Simulation summary

Task: estimate the evGW0@r2SCAN result for tetragonal ScAlN2 [P-4m2].
Answer: calculated VBM–CBM gap 3.52 eV

Task: estimate the DFT-r2SCAN result for tetragonal RbNaCdSe2 [I-4m2] (on the lattice of RbNaCdS2).
Answer: calculated VBM–CBM gap 1.70 eV

Q: What does DFT-PBEsol give for monoclinic Li5H4F [C2/m]?
A: The calculated VBM–CBM gap is 3.88 eV.

Q: What does M05 give for hexagonal NaAcSbH [P-6m2]?
A: The calculated VBM–CBM gap is 1.46 eV.

Task: estimate the DFT-HSE06 result for wolframite-type nickel molybdate (-1.2% uniaxial strain along [100]) (remark: not the ground state).
Answer: calculated VBM–CBM gap 3.07 eV
As measured, unstrained NiMoO4 (P2/c) has a band gap of 1.7 eV (polycrystal, 295 K, optical reflectance edge).

Q: What does DFT-PBEsol give for rhombohedral ZnAlAsS [R3m] (on the lattice of ZnAlPS)?
A: The calculated VBM–CBM gap is 1.32 eV.

Task: estimate the HSE12s result for β-cristobalite silica [I-42d].
Answer: calculated VBM–CBM gap 8.05 eV
In the lab, SiO2 (phase not stated) shows a band gap of 8.8 eV.

Q: What does DFT-r2SCAN give for monoclinic NbP4 [C2/c]?
A: The calculated VBM–CBM gap is 0.00 eV.

Task: estimate the optB88-vdW result for Sn3TeSe8 [R-3m] (+1.5% shear strain between [11-20] and [0001]).
Answer: calculated VBM–CBM gap 0.00 eV

Q: What does DD-RSH-CAM give for rhombohedral zinc germanium nitride [R-3m] (on the lattice of ZnSiN2)?
A: The calculated VBM–CBM gap is 3.37 eV.
Experiment gives unstrained ZnGeN2 (beta-NaFeO2-type orthorhombic, Pna21) a band gap of 3.4 eV (powder, UV-vis diffuse reflectance).

Q: What does DFT-HSE06 give for hexagonal TiZn2 [P-62m]?
A: The calculated VBM–CBM gap is 0.00 eV.

Task: estimate the DFT-HSE06 result for cubic La2InAl [Fm-3m].
Answer: calculated VBM–CBM gap 0.00 eV

Q: What does DFT-PBEsol give for rhombohedral Ba2SrCaBi2Br2 [R3m]?
A: The calculated VBM–CBM gap is 1.77 eV.

Q: What does DFT-r2SCAN give for Pb2ZnSSe2 [P-3m1] (on the lattice of Pb2SnSSe2)?
A: The calculated VBM–CBM gap is 0.64 eV.

Q: What does DFT-HSE06 give for cubic TiVRhGa [F-43m]?
A: The calculated VBM–CBM gap is 0.77 eV.

Q: What does QSGW give for MgCd2WO6 [R3]?
A: The calculated VBM–CBM gap is 4.84 eV.